PBEsol run on In₈GaBi₂(001) surface (space group Immm), 8.1 Å film finished: DOS within ~0.2 eV of E_F = 0.620 states/eV per atom
PET-OMAD-S (machine-learned potential) run on ScZrP₂ (space group R-3m) finished: bulk modulus B = 120 GPa
SevenNet-0 (machine-learned potential) run on Ti₃CrCN₃ (space group R3m) finished: E_f = -1.21 eV atom⁻¹
SevenNet-0 (machine-learned potential) run on BaCa2Au2 (space group I4/mmm) finished: bulk modulus B = 30 GPa
r2SCAN+D3(BJ)-ATM run on La₂ScAlO₆ (space group P2₁/c), Sr substituting for Sc, 1 in 4 finished: substitutional energy = 6.82 eV
vdW-DF-C09 run on kesterite CZGS, Ni substituting for Cu (site 2 of 2), 12.5% Ni finished: calculated E_LUMO − E_HOMO = 0.000 eV
PBEsol run on Cr₂CoGaO₆ (space group R3), Ni substituting for Co, 14.3% Ni finished: total spin moment per cell = 43 μ_B, maximum site-projected spin moment = 2.453 μ_B
MS-PBEl run on WPt3 (space group Pmmn), (100) surface, 9.1 Å film finished: workfunction = 5.34 eV
r2SCAN run on V₂SiN₂S₂(11-20) surface (space group P-6m2), 6.0 Å film finished: CBM depth below vacuum = 5.55 eV
SevenNet-l3i5 (machine-learned potential) run on Ni3CuAl4 (space group Pmmm), Ge substituting for Al (next to 8 Ni), 1 in 16 finished: substitutional energy = 1.22 eV
HSE06 run on CrPd9Au2 (space group P4/mmm), In substituting for Au, 1 in 4 (remark: not the ground state) finished: spin polarisation near the Fermi level = -4.14 %, maximum site-projected spin moment = 3.517 μ_B
HSE06 run on Nb₃W₃PtAl (space group R3) (remark: doubtful: it includes the strain energy of another functional's geometry) finished: E_f = -0.18 eV atom⁻¹
PBEsol run on La₂BiS (space group R-3m) finished: softest optical mode frequency at q = 0 (negative if unstable) = 95.84 cm-1
r2SCAN run on CaZn₃Ga (space group Fmm2) finished: average volume per atom = 18.7 A^3/atom
r2SCAN+rVV10 run on Pb₂SeTe (space group I4₁/amd) finished: calculated widest DOS gap near the Fermi level E_F = 0.626 eV, calculated E_LUMO − E_HOMO = 0.626 eV [expt.: PbSe0.5Te0.5 (alloy, Fm-3m): band gap = 0.3 eV (300 K, optical gap)]
r2SCAN run on Yb₃Pt₄ (space group R-3) (remark: doubtful) finished: DOS within ~0.4 eV of E_F = 6.545 states/eV per atom